Computed values

A Liᵢ center in monoclinic Al1 In3 N4 (Cm, no. 8) was studied in r²SCAN (remark: may include the filling of a band), where its binding energy of one added Li atom equals -0.19 eV and its voltage for one added Li atom equals -0.19 V.

Mn3SnC (Pm-3m) was studied in r²SCAN, where its density equals 7.13 g/cm³, its energy above competing phases equals -28 meV/atom, its cohesive energy equals 4.19 eV/atom and its states at Fermi level equals 0.76 per eV per atom.

Mn2ScO5 (Cmcm) was studied in r²SCAN, where its shear modulus equals 72 GPa and its Young's modulus equals 190 GPa.

monoclinic Ba1 O4 W1 (P2₁/c, no. 14) was studied in r²SCAN, where its energy of formation equals -2.8 eV per atom. When Ba1 O4 W1 (I41/a) is measured, the formation enthalpy is -1703 kJ/mol (298 K).

Within r²SCAN, rhombohedral Li3 Pd3 Tl2 (R3m, no. 160) is found to have an energy of formation of -0.4 eV per atom.

Within GGA-PBEsol, tetragonal Al1 Re2 (I4/mmm, no. 139) is found to have a net moment of 0.0 μB per atom.

La6IrO12 (R-3) was studied in HSE06, where its calculated least direct gap equals 2.29 eV.

Within r²SCAN+rVV10, KInTe2 (I4/mcm) is found to have a volume of 34 Å³ per atom. In experiments on it, the volume is 33.78 Å³/atom (296 K, diffraction).

The (100) surface of B20 CrGe (P2₁3, no. 198) was studied in GGA-PBEsol, where its surface energy equals 1.8 J/m².

clinopyroxene MgGeO₃ was studied in HSE06 with spin-orbit coupling where it matters, over all directions, where its mean electron mass equals 0.39 electron masses.

Interstitial Na in Sb8Se9S3 (P-1) was studied in the study of a defect (r²SCAN+rVV10, against HSE06's band edges), where its defect's formation energy in mid-gap, under the growth that favours it equals 0.84 eV and its interstitial's formation energy in mid-gap, from its element equals -1.35 eV.

Heusler Ni2MnSb (Fm-3m) was studied in r²SCAN, where its density equals 8.91 g/cm³, its energy above competing phases equals 109 meV/atom, its cohesive energy equals 3.96 eV/atom and its states at Fermi level equals 0.51 per eV per atom.

Within HSE06, monoclinic Ag2 S3 Si1 (P2₁/c, no. 14) is found to have a net moment of 0.0 μB per atom.

monoclinic Ba2 O8 Si3 (P2₁, no. 4) was studied in r²SCAN, where its density equals 3.96 g/cm³, its energy above competing phases equals 0 meV/atom and its cohesive energy equals 6.34 eV/atom. In experiments on Ba2 O8 Si3 (P21/c), the density is 3.93 g/cm³.

tetragonal Be1 S2 Sr1 (I4̄2d, no. 122) was studied in HSE06, where its volume equals 20 Å³ per atom.

Within RPBE, the (111) surface of cubic Co7 Mn1 (Fm3̄m, no. 225) is found to have an adsorption energy of O by RPBE of -0.33 eV, an adsorption energy of CO by RPBE of -1.58 eV and an adsorption energy of O less that of CO by RPBE of 1.24 eV.